bcc Ba; r2SCAN; density of states within about 0.4 eV of the Fermi level 1.413 states/eV per atom; shear modulus (Hill average) 6.06 GPa; Young's modulus (Hill average) 14.68 GPa; elastic constant C11 12.79 GPa; elastic constant C12 6.35 GPa; elastic constant C44 9.23 GPa [experiment: shear modulus 4.86 GPa (A2, 298 K), Young's modulus 12.4 GPa (bcc), C11 12.6 GPa (single crystal), C12 8 GPa (single crystal), C44 9.5 GPa (single crystal)]
MgNb2O6 (P-421m); HSE06@PBE; calculated band gap 4.43 eV [experiment: MgNb2O6 (Pbcn): optical gap 4.2 eV (single crystal, 15 K, optical absorption edge)]
WGeSi, film, in (100) orientation,, thickness of about 8 Å, with substitution of the outermost Ge by Pt; PBE; work function 4.82 eV
ordered Sn0.5Ge0.5O2 (100) (Cmmm), 6.5 Å thick layer; RPBE; ionization potential 7.99 eV
Cd5S3SeTe (R3m); PET-OMat-S (machine-learned potential); energy of formation -0.58 eV per atom
tantalum niobium nitride Ta2NbN3 (P-62c), neutral native nitrogen interstitial (N_i), 36-atom simulation cell, with respect to the elemental phases; r2SCAN (remark: doubtful: it includes the strain energy of another functional's geometry); defect formation energy 1.03 eV
Zr-Au compound Zr2Au (I4/mmm), (100) face, 9.9 Å thick layer; r2SCAN; calculated band gap 0.00 eV
vanadium platinum selenide VPt3Se8 (P-3m1); PBE+D3(BJ); density of states within about 0.4 eV of the Fermi level 0.382 states/eV per atom; spin polarisation near the Fermi level 42.59 %; largest spin moment on one atom 1.636 μB
W2MoGe2Si4 (100) (Fmm2), 4.6 Å thick layer; r2SCAN; work function 4.70 eV
thortveitite-type Mn2P2O7; PBEsol (remark: not the ground state); net moment 0.91 μB per atom
ytterbium carbide YbC6 (P6_3/mmc), neutral ytterbium-site vacancy (V_Yb), 56-atom simulation cell; PBEsol (remark: doubtful); density of states within about 0.4 eV of the Fermi level 0.322 states/eV per atom
HgMg4ZnS4Se2 (Cm), Bi substituting for S (site 1 of 4), 1 in 8; TPSS; net spin moment of the cell 1 μB; largest spin moment on one atom 0.344 μB
NiCu4 (C2/m), (001) surface, 16.3 Å film; PBE; mean distance to the nearest neighbour 2.504 Å; distance between the film's outermost nuclei 14.98 Å; shortest distance between two atoms 2.455 Å
A15 Nb3Pb, neutral lead-on-niobium antisite defect (Pb_Nb), lead-rich, 32 atoms/cell; PBE; defect formation energy 1.29 eV
SiO2, (0001) film, about 9 Å thick, with S for the outermost O; PBEsol; calculated band gap 2.89 eV
ordered CuSe0.5Te0.5 (Pmm2), silver incorporated on the copper sublattice (Ag_Cu) (8-fold site), 1 out of 16; MACE-MPA-0 (machine-learned potential) (remark: doubtful: it includes the strain energy of another functional's geometry); substitution energy 0.29 eV
aluminum gallium oxide AlGaO3 (P6_3/mmc); PBE; volume 10.1 Å³ per atom
BGaAlSb3 (11-20) (P3m1), 4.1 Å thick layer; PBEsol; ionization potential 5.09 eV
ZrPI (P3m1); r²SCAN+rVV10; elastic constant C33 37.70 GPa; elastic constant C44 10.40 GPa; Poisson's ratio (Hill average) 0.224
ordered In0.75Ga0.25Se (Pm), two-dimensional crystal, 2-layer-thick film; r²SCAN+D4; calculated band gap 1.46 eV
In3GaAs4 (R3m), Pb substituting for Ga, 1 in 4; AM05 (remark: doubtful: it includes the strain energy of another functional's geometry); substitution energy 1.08 eV
BiSbTe3 (R3m), sheet, 2 layers; PBE+D3; calculated smallest direct gap 0.533 eV
barium tantalum oxide BaTa2O6 (Pbam), (100) face, 9.1 Å thick layer; PBEsol; calculated band gap 2.75 eV [experiment: bulk BaTa2O6 (orthorhombic): band gap 4.1 eV]
GeSe2O6 (010) (P2_1/c), 7.0 Å thick layer; PBE; ionization potential 7.45 eV